InGaSe3 (C2/m), sheet, 2 layers | HSE06+D3(BJ) | calculated E_g^dir 1.746 eV
Cs1 Ga1 Hg2 Te4 (001) (I222), 18.9 Å film | HSE06 | calculated E_g^dir 2.170 eV
Cd2 Mg1 O3 (100) (Cmc2₁), 15.8 Å film | HSE06 | calculated E_g^dir 2.348 eV
Ba2HgSb2 (Cmc21), (100) surface, 4.9 Å film | r2SCAN | calculated E_g^dir 1.378 eV
Br1 Cl2 Rb1 Sr1 (P4/mbm) | MVS | calculated E_g^dir 6.040 eV
As5 B4 Ga1 (100) (Imm2), 3.5 Å film | HISS | calculated E_g^dir 2.515 eV
Lu1 Nb1 O6 Sr2 (P2₁/c) | HISS | calculated E_g^dir 5.750 eV
Ga2 Sn1 Te1 (110) (I4̄2d), 6.5 Å film | HSE06 | calculated E_g^dir 0.605 eV
RaO (Fm-3m) | N12-SX | calculated E_g^dir 3.188 eV
H1 K1 O1 (010) (P2₁/c), 7.9 Å film | optB88-vdW | calculated E_g^dir 3.227 eV
CsMgI3 (P63/mmc), (10-10) surface, 7.0 Å film | LDA | calculated E_g^dir 3.454 eV; vs experiment: bulk CsMgI3 (CsNiCl3 type, P63/mmc): band gap = 4.8 eV (approximate value)
sodium peroxide (NaO) (Cmce) | TASK | calculated E_g^dir 4.850 eV
Cu1 La1 O3 (Pbcm) | HISS | calculated E_g^dir 3.302 eV
InGa4As5 (I-4m2), (100) surface, 6.1 Å film | HSE06 | calculated E_g^dir 1.326 eV; vs experiment: Ga0.8In0.2As (alloy, F-43m): band gap = 1.13 eV (film, 300 K, direct, epitaxial single crystal on (100) GaAs, n = 1e17 to 1e18 cm-3, electroreflectance)
Ge1 Se10 Sn4 (C2/m) | HSE06+D3 | calculated E_g^dir 1.238 eV
monoclinic wolframite scandium niobate | HSE06 | calculated E_g^dir 5.228 eV; vs experiment: band gap = 4.8 eV (monoclinic wolframite-type, powder, UV-vis diffuse reflectance)
Al1 Ca1 H1 Si1 (112̄0) (P3m1), 8.2 Å film | TASK | calculated E_g^dir 1.491 eV
Ba2 Se1 Te1 (112̄0) (R3̄m), 19.0 Å film | HSE06 | calculated E_g^dir 2.269 eV
Au1 Br4 Cl2 Cu1 Rb2 (100) (I4/mmm), 7.4 Å film | HSE06 | calculated E_g^dir 1.690 eV
Br1 Cl1 H1 Tl1 (010) (Cm), 10.0 Å film | HISS | calculated E_g^dir 4.870 eV
Cd1 O3 Sr2 (101̄0) (P3̄m1), 6.1 Å film | HSE06 (remark: doubtful: the cells may differ in a second way, such as a distortion that only some of them made, so their differences needn't come from the stated change) | calculated E_g^dir 2.856 eV
Ga2 S1 Se1 (Imm2), 2D slab, 1 layer | r²SCAN+D3(BJ) | calculated E_g^dir 2.772 eV
Ca1 Mg1 S2, (001)-cut slab, about 8 Å thick (on the ordered crystal's own axes) | HISS | calculated E_g^dir 4.689 eV
Cd3 Hg1 Mg1 Te5 (010) (Cm), 9.2 Å film | HSE06 | calculated E_g^dir 2.156 eV